SevenNet-l3i5 (machine-learned potential) predicts that Mg₂HfZrSi₂ (P3̄m1) has a softest optical mode frequency at q = 0 (negative if unstable) of 71.58 cm⁻¹.
DFT-PBE gives CdZnS2 (P3m1) a theoretical Eg^dir of 1.308 eV.
LAK predicts that FeSe (ferrous selenide) (Cmme) (-1.2% equibiaxial strain in (001)) has a maximum local spin moment of 2.844 Bohr magnetons.
PET-OMAD-S (machine-learned potential) gives Ba₂BiTaO₆ (R3̄) (+1% equibiaxial strain in (0001)) a volume of 15.7 Å³ per atom.
MACE-MPA-0 (machine-learned potential) gives C11b molybdenum disilicide (+0.75% equibiaxial strain in (110)) (remark: without LO-TO splitting) a highest optical phonon frequency at Γ of 381 cm⁻¹. Experimentally, unstrained MoSi2 (I4/mmm) has a highest zone-centre phonon of 440 cm⁻¹ (Raman scattering).
rVV10 predicts that Mg₂FeClBr₅ (P3m1) has a theoretical bandgap of 0.00 eV.
DFT-PBE predicts that In₂S₃ (indium sulphide) (R3̄c) has a volume of 22.9 Å³ per atom. As measured, it has a volume of 21.83 Å³/atom (diffraction).
DFT-PBE predicts that a 2D slab of Ti₂Sn₂MoSe₁₀ has a theoretical bandgap of 0.00 eV.
PET-MAD-S 1.6 (machine-learned potential) gives AuScNI (R3m) (remark: doubtful: it includes the strain energy of another functional's geometry) a ΔHf of -0.57 eV atom⁻¹.
DFT-PBE gives TiTaCo₆ (P4/mmm) (ε = +3% along [100], all other strain components zero) a DOS within ~0.2 eV of EF of 1.156 states/eV per atom.
DFT (r2SCAN) gives a 2D slab of ZrPtS₂Se₂ (+3% uniaxial strain along the shortest lattice vector) a CBM effective mass of 0.41 m_e.
DFT-PBE predicts that Ni₄GeSi₃ (Pm) (+1.6% equibiaxial strain in (001)) has a volume of 12.8 Å³ per atom.
optB88-vdW predicts that Co2NiSi6 (I4/mmm) has a volume of 13.3 Å³ per atom.
DFT-PBE predicts that Cs₂Sn₂Br₃I₃ (Pmmm) (+1.5% equibiaxial strain in (001)) (remark: doubtful) has a ΔE vs. the undeformed cell of 2.657 meV per atom.
optB88-vdW gives HfZrO₄ (HZO) (Pc) (at 7.5 GPa) a theoretical Eg^dir of 4.161 eV.
DFT-PBE predicts that a sheet of HfPtS2Te2 (-0.75% uniaxial strain along a shortest lattice vector) has a ΔE vs. the undeformed cell of 0.415 meV per atom and a uniaxial stress as force per unit width (positive for tension) of -0.460 N/m.
PET-OMat-S (machine-learned potential) gives Ti₃Sn (Cmcm) (ε = +2% along [010], all other strain components zero) a ΔE vs. the undeformed cell of 3.470 meV per atom and a uniaxial normal stress (compression negative) of 3.087 GPa.
rev-vdW-DF2 gives WReTe4 (P-6m2) (at 4 GPa) a net magnetic moment μ of 0.05 μB per atom.
vdW-DF-cx predicts that TiCr₃O₆ (R3) has a net magnetic moment μ of 0.20 μB per atom.
EAM (force field) gives L10 NiFe (P4/mmm) (at 3 GPa) a softest optical mode frequency at q = 0 (negative if unstable) of 208.6 cm⁻¹.
DFT (LDA) predicts that a 2D slab of MoWTe₄ (isotropic in-plane strain of -1.5%) has a softest optical mode frequency at q = 0 (negative if unstable) of 77.93 cm⁻¹.
DFT-PBE predicts that ScAlN₂ (R3̄m) has a length of lattice vector a of 3.047 Å, a lattice constant c of 29.78 Å, a density of 4.158 g/cm³, a mean nearest-neighbour (NN) spacing of 2.137 Å, a minimum distance from Al to its nearest neighbors of 2.092 Å and a largest Al–ligand distance in the first coordination shell of 2.113 Å.
GFN1-xTB (tight binding) predicts that Si2CGe (Cm) (-1.2% uniaxial strain along [100]) has a volume of 16.4 Å³ per atom.
DFT-PBEsol predicts that Mg₂SnO₃ (P3̄m1) has a CBM effective mass of 0.44 m_e.
DFT-PBEsol gives Cd₂Hg₂STe₃ (Pm) (+2.4% equibiaxial strain in (100)) a length of lattice vector a of 6.092 Å, a b-axis lattice constant of 4.603 Å, a lattice constant c of 9.236 Å, a density of 6.673 g/cm³, a mean nearest-neighbour (NN) spacing of 2.692 Å and a minimum distance from Hg to its nearest neighbors of 2.575 Å.
MACE-MPA-0 (machine-learned potential) predicts that hexagonal molybdenum phosphide (uniaxially strained by -1% along [112̄0]) has a ΔE vs. the undeformed cell of 1.538 meV per atom and a uniaxial normal stress (compression negative) of -3.461 GPa.
vdW-DF2 gives HfTi4C2N3 (R3m) (+1% biaxial strain in the (0001) plane) a DOS within ~0.2 eV of EF of 0.310 states/eV per atom.
DFT-PBE predicts that a 2D slab of HfZrTiSe₆ has an electron affinity (EA) of 5.23 eV.
DFT (r2SCAN) gives Ga₃P₂As (P3m1) a theoretical Eg^dir of 1.716 eV.
DFT (r2SCAN) predicts that Cu₂InGaO₄ (P3̄m1) has a softest optical mode frequency at q = 0 (negative if unstable) of 44.33 cm⁻¹.
DFT-PBEsol predicts that Li₃As (lithium arsenide) (P6₃/mmc) (lattice parameters set to Li₃Sb values) has a mean nearest-neighbour (NN) spacing of 2.712 Å and a mean distance d_avg of the 11 nearest atoms from the As site of 2.876 Å.
DFT-PBE predicts that Sr₂CaTi₂O₇ (I4mm) (uniaxially strained by +1.5% along [001]) has a length of lattice vector a of 3.906 Å, a lattice constant c of 20.46 Å, a density of 4.502 g/cm³, a mean nearest-neighbour (NN) spacing of 2.105 Å, a minimum distance from Ca to its nearest neighbors of 2.416 Å and a largest Ca–ligand distance in the first coordination shell of 2.771 Å.